DFT results

compound	symmetry	theory	result	experiment
rutile-type MnF₂	-	r2SCAN+U	calculated minimum direct band gap 3.69 eV	band gap 9.0 eV (rutile)
ZrTiO₄	Pnnm, no. 58	r2SCAN+rVV10	formation energy from the elements -3.53 eV/atom	ZrTiO4 (alloy, Pbcn): formation enthalpy -2024 kJ/mol (298.15 K, oxide-melt solution calorimetry)
Nb₂S₅	P2₁/m, no. 11	r²SCAN	theoretical density 3.77 g cm⁻³; signed distance to the hull of all other phases (positive above) 104 meV per atom; energy of cohesion 4.90 eV/atom; total density of states (TDOS) at EF 0.18 per eV per atom	-
RbScF4	Cmc21	r²SCAN	mean atomic volume 17.4 Å³/atom	-